First-principles data

Compound; Symmetry; Case; Method; Remark; Calculated band gap [eV]; observed
Co3Cu2Al8; Cmmm; -; HSE06; -; 0.00; -
YNi2Sb2; -; (100) film, about 9 Å thick (on the ordered crystal's own axes); HSEsol; -; 0.00; -
Pb3CdSSe3; Cm; (010) surface, 4.2 Å thick layer; HSE06; -; 2.49; -
Mg2PdAu6; C2/m; -; LDA; -; 0.00; -
Sc5SiSeS4; C2/m; -; OFR2; -; 0.00; -
In2Ga4Te5Se; Cm; -; r2SCAN0; -; 2.34; -
TaCuZn2; P4mm; -; HISS+SOC; -; 0.00; -
BaSrHfSe4; Pm; -; SOGGA11-X; -; 4.71; -
Al3InSe4; Cm; -; HSE06+D3(BJ); -; 1.86; -
Ir4Cu; I4/m; (101) surface, 12.8 Å thick layer; vdW-DF-cx; -; 0.00; -
NbMo3; Immm; -; r2SCAN+SOC; -; 0.00; -
MoTe2; P-6m2; free-standing 2D crystal, 1-layer slab; HSE06; -; 1.49; MoTe2 (P63/mmc): optical gap 1.1 eV (nanostructure, 1 layer, absorption spectrum)
Ti4Nb3MoFe4; P2/m; -; r2SCAN; -; 0.00; -
Ti2GaC; R3m; (11-20) surface, 7.6 Å film; HSE06; -; 0.00; -
Ag2Cr2SiS6; C2/m; (010) surface, 15.4 Å thick layer; MS1; not the ground state; 1.20; -
Hf2Si; P-62m; (10-10) surface, 12.5 Å thick layer; PBEsol; -; 0.00; -
Sc2W2C3; C2/m; -; HSE06; -; 0.00; -
In3Ga5P4As4; Cm; -; r2SCAN; -; 0.82; -
WCrO4; Cmmm; (010) surface, 10.0 Å thick layer; HSE06; not the ground state; 0.00; -
IrCo; P-3m1; (10-10) surface, 9.2 Å thick layer; HISS; -; 0.00; -
Ca2ZrO4; Pbam; (010) surface, 14.7 Å thick layer; SCAN+rVV10; -; 3.86; -
Nb5VW4; P4/mmm; (101) surface, 12.5 Å thick layer; HSE06; -; 0.00; -
MnPt3; P63/mmc; -; GAM; -; 0.00; -
MgZr3Pt2PdAl2; Amm2; (010) surface, 6.2 Å thick layer; BEEF-vdW; -; 0.00; -
Zr3Ir2PdAl3; P-62m; (10-10) surface, 18.5 Å thick layer; r2SCAN+SOC; -; 0.00; -
YPt2Al; P63/mmc; -; GAM; -; 0.00; -
SbVO4; Pbcn; -; HSE06; -; 3.41; -
TiCo; Pnma; (100) surface, 13.0 Å thick layer; HSE06; -; 0.00; bulk TiCo (Pm-3m): band gap 0 eV (a metal, no gap)
ZnGeSbP; I212121; -; HISS; -; 1.10; -
YCuOSe; P4/nmm; -; HISS; -; 2.93; optical gap 2.58 eV (polycrystal, bulk)
Hf2PSe2; R-3m; -; HSE06+D3(BJ); -; 0.00; -
MgZrSb; P4/nmm; -; HSE06; -; 0.00; -